Computed values

Calculations on GaAlSb2 [P3m1] (-0.75% uniaxial strain along [11-20]) with PET-MAD-S 1.6 (machine-learned potential) yield a volume per atom of 29.1 Å3/atom.
Calculations on barium tin oxide (BaSnO3) [#221] (at the lattice parameters of SrSnO3) with rSCAN yield a calculated electronic band gap of 2.22 eV. In experiments on unstrained BaSnO3 (cubic perovskite, Pm-3m), the band gap is 3.17 eV (single crystal, 5 K, optical absorption).
Calculations on ZrTa7C8 [I4/mmm] (+1.2% biaxial strain in the (001) plane) with PBEsol yield a strain energy of 7.769 meV per atom and an average in-plane stress (σxx + σyy)/2 (tensile > 0) of 9.165 GPa.
With PBE, we obtain for PdW [#123] a bulk elastic modulus of 256 GPa.
With LDA, we obtain for Sb4As3I3 [#8] (+4.5% axial strain along [001] at fixed cross-section) a mean density of states in a window of roughly ±0.2 eV centred on EF of 0.170 states/eV per atom.
Calculations on Ti2HfN3 [#164] (-1% [0001] uniaxial strain) with PBEsol yield a mean density of states in a window of roughly ±0.2 eV centred on EF of 0.345 states/eV per atom, a strain energy of 1.206 meV per atom and a uniaxial tensile stress (negative in compression) of -3.823 GPa.
Calculations on Mg2CdZnO4 [P3m1] (at 3 GPa) with r²SCAN yield a mean clamped-ion dielectric constant of 3.681.
With r²SCAN+rVV10, we obtain for CdCl2-type NiCl2 [R-3m] (+1% biaxial strain in the (0001) plane) a lowest optical-branch frequency at the BZ center (negative for an imaginary mode) of 175.3 cm⁻¹.
With WC, we obtain for ordered PbS0.5Se0.5 [#123] a calculated electronic band gap of 0.00 eV. Experimentally, PbS0.5Se0.5 (alloy, Fm-3m) has a band gap of 0.33 eV (300 K).
Calculations on Ba2TiSnO6 [P4/mmm] (+0.8% biaxial strain in the (001) plane) with optB88-vdW yield a volume per atom of 13.8 Å3/atom.
With r²SCAN, we obtain for C14 Ru2Y a density ρ of 9.125 g/cm3, an average nearest-neighbour interatomic distance of 2.759 Å, a unit cell dimension a of 5.230 Å, a lattice parameter c of 8.942 Å and an average distance from the Ru site to its 6 nearest neighbors of 2.666 Å. Experimentally, it has a = 5.257, c = 8.853 Å (MgZn2 type (C14)).
With r²SCAN, we obtain for AlIn3Sc2N6 [#6] (-1% [100] uniaxial strain) a volume per atom of 11.5 Å3/atom.
Calculations on Al10Ni3Rh2 [#123] (+1.5% equibiaxial strain in (001)) with revPBE yield a calculated electronic band gap of 0.00 eV.
Calculations on CaHoPd2 [Fm-3m] (+1.5% biaxial strain in the (001) plane) with PET-OMat-S (machine-learned potential) (remark: not the ground state) yield a volume per atom of 21.9 Å3/atom.
With SevenNet-0 (machine-learned potential), we obtain for BiTiSrKO6 [#216] an elastic stiffness constant C11 of 248.7 GPa, an elastic stiffness constant C12 of 67.88 GPa and an elastic stiffness constant C44 of -4.51 GPa.
With PET-OMAD-S (machine-learned potential), we obtain for PdAuCu2Sn2 [Cmmm] a modulus of rigidity (Hill average) of 24.42 GPa, an E_Hill of 68.30 GPa, a largest normal-mode wavenumber at the simulation cell's Brillouin-zone center of 216.4 cm⁻¹ and a relative energy vs. I4mm ordering of 1.870 meV per atom.
Calculations on AlScBiLaO6 [#84] with PBE (remark: doubtful: it includes the strain energy of another functional's geometry) yield a relative energy vs. I-4 ordering of 0.182 meV per atom.
With PBEsol, we obtain for a two-dimensional (2D) nanosheet of indium(II) sulfide (InS) a lowest optical-branch frequency at the BZ center (negative for an imaginary mode) of 44.37 cm⁻¹.
With PBE, we obtain for TiWRu2 [P4/mmm] a mean density of states in a window of roughly ±0.2 eV centred on EF of 0.721 states/eV per atom and a Fermi-surface average of vF of 4.440 10⁵ m/s.
Calculations on Co5NbTa2Ti2 [#123] (+1.5% equibiaxial strain in (110)) with r²SCAN yield a mean density of states in a window of roughly ±0.2 eV centred on EF of 1.052 states/eV per atom.
With HSE06@PBE, we obtain for trilithium arsenide (Li3As) [#194] a calculated smallest direct gap of 2.572 eV.
With PBE, we obtain for scandium orthoaluminate perovskite [#62] an ε(0) of 20.2.
Calculations on SnAlSrH [#156] with r²SCAN yield a bulk elastic modulus of 45 GPa.
With PET-OMat-S (machine-learned potential), we obtain for Mn2CuCdSb2 [R3m] an elastic stiffness constant C44 of 6.58 GPa.